At the DFT-PBEsol level, Pt4Ni2Ge3 (space group Amm2) (-1% uniaxial strain along [001]) shows a V/N of 14.3 Å³ per atom. According to revTPSS, LaYLu2O6 (space group Pm) (-2% uniaxial strain along [100]) has a strain energy per atom of 7.056 meV per atom and an axial stress under uniaxial loading (tensile positive) of -2.425 GPa. At the DFT-r2SCAN level, vacancy-ordered double perovskite dicesium tin hexaiodide shows a V/N of 46.1 Å³ per atom. As measured, Cs2SnI6 (Fm-3m) has a volume of 43.67 Å³/atom (293 K, diffraction). According to DFT-PBE, IrCuAl (space group P3m1) has a calculated bandgap of 0.00 eV. According to PET-OMat-S+D3(BJ) (machine-learned potential), ordered In₀.₂₅Ga₀.₇₅Te (space group P3m1, #156) (+1.5% [11̄00] uniaxial strain) has a V/N of 31.2 Å³ per atom. According to DFT-PBEsol, HgGaSn₂O₆ (mercury gallium tin oxide) (space group R3, #146) (under biaxial strain of +3% in the (0001) plane) has a strain component in the direction normal to (0001) of -3.064 %. According to WC, rock-salt ZrN (space group Fm-3m) has a V/N of 11.9 Å³ per atom. When ZrN (Fm-3m) is measured, the volume is 11.99 Å³/atom (diffraction). At the DFT-PBE level, Fe3AlSi (space group Pm-3m) shows a V/N of 14.8 Å³ per atom. According to DFT-PBEsol, VRu2TaO8 (space group Cmm2) (on the lattice of VNb2TaO8) has a DOS within ~0.4 eV of EF of 0.448 states/eV per atom, a spin polarization near the Fermi level of -1.88 % and a max. atomic spin moment ms of 0.280 μ_B. According to DFT-PBE, Cd1 Ge1 H2 O4 (space group Pm, #6) has a calculated minimum vertical band gap of 1.520 eV. At the DFT-PBEsol level, Ge1 Hf1 N2 (space group P4/mmm, #123) shows a DOS within ~0.2 eV of EF of 0.362 states/eV per atom, a ⟨vF⟩ of 7.241 10⁵ m/s, a G_Hill of 85.15 GPa, an E_Hill of 224.3 GPa, a C11 of 349.9 GPa and a C12 of 157.6 GPa. At the PET-MAD-S 1.6 (machine-learned potential) level, hafnium germanate (space group Pmn2₁, #31) (under biaxial strain of +1.6% in the (001) plane) shows a V/N of 17.9 Å³ per atom. When unstrained HfGeO4 (I41/a) is measured, the volume is 10.34 Å³/atom (diffraction). According to PBE+D3, LiBaCl₃ (lithium barium chloride) (space group Pm3̄m, #221) has a V/N of 23.1 Å³ per atom. At the DFT-r2SCAN level, B2 O6 Pb1 Sn1 (space group R3̄, #148) shows a calculated minimum vertical band gap of 4.584 eV. At the r²SCAN+D3(BJ) level, beta-Hg2MoO4 (space group P21/c) (+0.8% uniaxial strain along [001]) (remark: doubtful) shows an electron effective mass of 1.06 m_e. At the MS2 level, 2H-carborundum shows a harmonic mean of the directional hole effective masses of 0.691 m_e. Measurements on SiC (4H, P63mc) find a hole mass of 1 m_e (density-of-states).